Calculated properties

With PW91, we obtain for B1 sodium fluoride a volume of 12.8 Å3/atom. As measured, it has a volume of 12.49 Å³/atom (341 K, diffraction).
Calculations on the (001) surface of ZrGeO4 in I41/a (10.5 Å film) with HSE06 hybrid DFT yield a CBM depth below vacuum of 3.04 eV.
Calculations on SrCaHgSn in I-4m2 with DFT (PBEsol) yield a highest Γ-point phonon frequency of the simulation cell of 165.2 cm^-1 and a Sr₂HgSn–Ca₂HgSn mixing energy (Fm3̄m endmembers as reference) of 8.361 meV per atom.
Calculations on a sheet of FeMnPBr in Pmm2, No. 25 (3 layers) with rVV10 yield an energy of cleavage of 0.55 J m-2.
Calculations on a (001) film of Ru (ruthenium metal) (about 10 Å thick) with DFT-LDA yield a theoretical band gap Eg of 0.00 eV.
Calculations on the (110) VTaC₂ surface in P4/mmm, No. 123 (8.6 Å film) with WC yield a WF of 3.94 eV.
Calculations on C replacing N (C_N) (next to 6 Ti) in Nb₂Ti₃ZrN₆ in P4/mmm, No. 123 (8.33% C) with r2SCAN meta-GGA yield a unit-cell edge length a of 3.098 Å, a length of lattice vector c of 13.09 Å, a ⟨d⟩ from the doped site to its 6 NNs of 2.159 Å and a lattice volume change on a per-atom basis of 0.417 %.
Calculations on the (100) surface of epsilon-Ag3Sn in Pmmn (9.5 Å film) with AM05 yield a WF of 4.34 eV.
Calculations on a neutral Cu vacancy (V_Cu) in Al₇Cu in C2/m, No. 12 (32-atom cell) with r2SCAN meta-GGA yield an avg. 1NN radial relaxation around the defect (+ outward, − inward) of 0.002 Å and a largest host-atom relaxation distance of 0.037 Å.
With r2SCAN+rVV10, we obtain for Pb replacing Sb (Pb_Sb) (site 2 of 2) in GeSb₂Te₄ (GST124) in R3m, No. 160 (1 in 8) a theoretical widest band gap in the vicinity of the Fermi level of 0.279 eV and a theoretical gap between the highest occupied and lowest unoccupied levels of 0.000 eV.
With DFT (PBEsol), we obtain for HfCdAs₂O₈ in I4̄m2, No. 119 an elastic constant C33 of 369.0 GPa and an elastic constant C44 of 62.43 GPa.
With DFT-LDA, we obtain for the (112̄0) TiMgB₄ surface in P6/mmm, No. 191 (7.5 Å film) a D(E) averaged from about 0.2 eV below to about 0.2 eV above EF of 0.351 states/eV per atom.
With r2SCAN meta-GGA, we obtain for the (11-20) surface of alpha-LiAlO2 in R-3m (8.5 Å film) a CBM depth below vacuum of 2.00 eV.
Calculations on SnHf₂SiO₈ in I4̄m2, No. 119 with DFT (PBEsol) yield a me* of 0.54 mₑ.
Calculations on the (110) surface of LiGaSe2 in I-42d (4.2 Å film) with DFT (PBEsol) yield an ionization potential (IP) of 6.14 eV.
With DFT (PBEsol), we obtain for Ti3Ta5C4 in P3m1 a D(E) averaged from about 0.4 eV below to about 0.4 eV above EF of 0.620 states/eV per atom.
With DFT (PBE), we obtain for B₂NP in P3m1, No. 156 (remark: doubtful: it includes the strain energy of another functional's geometry) an E_form of -0.22 eV per atom.
Calculations on RuNiGe2 in P4/mmm with DFT (PBE) yield a D(E) averaged from about 0.2 eV below to about 0.2 eV above EF of 0.558 states/eV per atom.
With PET-MAD-S 1.6 (machine-learned potential), we obtain for Ga₃P₂As in Cmc2₁, No. 36 a volume of 21.1 Å3/atom.
With SevenNet-0 (machine-learned potential), we obtain for Hf2Ti2NbC5 in Imm2 a ΘD (elastic) of 598.9 K.
Calculations on the (010) ordered Ga₀.₄Al₀.₆P surface in Cm, No. 8 (3.9 Å film) with DFT-LDA yield an ionization potential (IP) of 6.07 eV.
With DFT (PBEsol), we obtain for Cu replacing Mg (Cu_Mg) (site 3 of 3) in ordered Mg₀.₅Zn₀.₅O in Pm, No. 6 (1 in 6) an energy of substitution of 5.00 eV.
With MACE-MPA-0+D3(BJ) (machine-learned potential), we obtain for ordered Hf₀.₅Ti₀.₅O₂ in P2/c, No. 13 an E_form of -3.48 eV per atom. Experimentally, Hf0.5Ti0.5O2 (orthorhombic alpha-PbO2 type, disordered, Pbcn) has a formation enthalpy of -3.513 eV/atom (powder, 298 K, oxide-melt solution calorimetry with tabulated oxide enthalpies).
With DFT (PBEsol), we obtain for a sheet of ordered Sb₂Se₀.₅S₂.₅ (remark: doubtful: the cell and its end members may not have kept one structure) an enthalpy of mixing from the two-dimensional end members Sb₂S₃ and Sb₂Se₃ of the same structure type of 1.965 meV per atom.